{"formula": "Hf2TiS6", "sg": "P-3m1", "case": "In substituting for Hf, 25% In", "xc": "r2SCAN+D3(BJ)", "a-axis length [Å]": 3.555, "c lattice constant [Å]": 17.44, "⟨d⟩ from the doped site to its 6 NNs [Å]": 2.585, "relative change in mean atomic volume [%]": 0.177}
{"formula": "In2GaAlP4", "sg": "P3m1", "case": "Sn substituting for Al, 1 in 4", "xc": "PBEsol", "a-axis length [Å]": 4.031, "c lattice constant [Å]": 13.18, "⟨d⟩ from the doped site to its 4 NNs [Å]": 2.575, "relative change in mean atomic volume [%]": 1.947}
{"formula": "NbMoSe4", "sg": "P-6m2", "xc": "PBE+D3(BJ)", "a-axis length [Å]": 3.347, "c lattice constant [Å]": 12.58}
{"formula": "TaSi4C5", "sg": "P3m1", "case": "N substituting for C (site 5 of 5), 1 in 20", "xc": "PBEsol", "a-axis length [Å]": 3.124, "c lattice constant [Å]": 13.09, "⟨d⟩ from the doped site to its 4 NNs [Å]": 1.931, "relative change in mean atomic volume [%]": -0.487}
{"formula": "orthorhombic TiNbGe4", "sg": "F222", "case": "tantalum-for-titanium substitution, 16.7% Ta doping", "xc": "r2SCAN", "a-axis length [Å]": 5.020, "lattice parameter b [Å]": 8.706, "c lattice constant [Å]": 8.815, "⟨d⟩ from the doped site to its 10 NNs [Å]": 2.813, "relative change in mean atomic volume [%]": 0.198}
{"formula": "marcasite-type RuAs2", "sg": "Pnnm", "case": "Si substituting for As, 1 in 16", "xc": "PBEsol", "a-axis length [Å]": 5.454, "lattice parameter b [Å]": 6.149, "c lattice constant [Å]": 2.954, "⟨d⟩ from the doped site to its 4 NNs [Å]": 2.442, "relative change in mean atomic volume [%]": -0.360}
{"formula": "trigonal ordered CdSe0.5Te0.5", "sg": "P3m1", "xc": "r2SCAN", "a-axis length [Å]": 4.489, "c lattice constant [Å]": 7.342}
{"formula": "rhombohedral PbSnGeTe4", "sg": "R3m", "xc": "rev-vdW-DF2", "a-axis length [Å]": 4.293, "c lattice constant [Å]": 41.01, "density ρ [g/cm³]": 6.917, "mean NN distance [Å]": 2.998, "average layer-to-layer distance [Å]": 13.67}
{"formula": "trigonal AuCuSn2", "sg": "P-3m1", "measured": "a = 4.26, c = 5.269 Å (single crystal, X-ray diffraction)", "xc": "PBEsol", "a-axis length [Å]": 4.229, "c lattice constant [Å]": 5.232, "density ρ [g/cm³]": 10.20, "mean NN distance [Å]": 2.667, "shortest interatomic distance d_min [Å]": 2.616}
{"formula": "ZrBeSi", "sg": "P63/mmc", "measured": "a = 3.71, c = 7.19 Å (filled NiAs type, X-ray diffraction), density 4.95 g/cm³ (filled NiAs type, X-ray diffraction)", "xc": "PBEsol", "a-axis length [Å]": 3.714, "c lattice constant [Å]": 7.160, "density ρ [g/cm³]": 4.981, "mean NN distance [Å]": 2.361, "shortest interatomic distance d_min [Å]": 2.145}
{"formula": "rhombohedral ordered Ga0.5Al0.5As0.5Sb0.5", "sg": "R3m", "case": "tellurium-for-arsenic substitution, 1 of 7 replaced", "xc": "PBEsol", "a-axis length [Å]": 4.205, "c lattice constant [Å]": 20.67, "⟨d⟩ from the doped site to its 4 NNs [Å]": 2.755, "relative change in mean atomic volume [%]": 2.406}
{"formula": "rhombohedral aluminum carbide", "case": "mercury-for-aluminum substitution (site 1 of 2), 1 of 16 replaced", "xc": "r2SCAN", "a-axis length [Å]": 3.365, "c lattice constant [Å]": 25.37, "⟨d⟩ from the doped site to its 4 NNs [Å]": 2.256, "relative change in mean atomic volume [%]": 3.642}
{"formula": "NiS", "sg": "P-3m1", "xc": "PBEsol", "a-axis length [Å]": 3.406, "c lattice constant [Å]": 5.078}
{"formula": "SnSiO4", "sg": "Cmmm", "xc": "r2SCAN", "a-axis length [Å]": 6.255, "lattice parameter b [Å]": 6.427, "c lattice constant [Å]": 2.950, "density ρ [g/cm³]": 5.903, "mean NN distance [Å]": 1.834, "average bond length from Si to its 6 closest atoms [Å]": 1.827}
{"formula": "Hf3S5Se", "sg": "P3m1", "xc": "r2SCAN+D3(BJ)", "a-axis length [Å]": 3.641, "c lattice constant [Å]": 17.76}
{"formula": "trigonal PtCu2Al6", "sg": "P-3m1", "xc": "PBEsol", "a-axis length [Å]": 4.082, "c lattice constant [Å]": 10.10}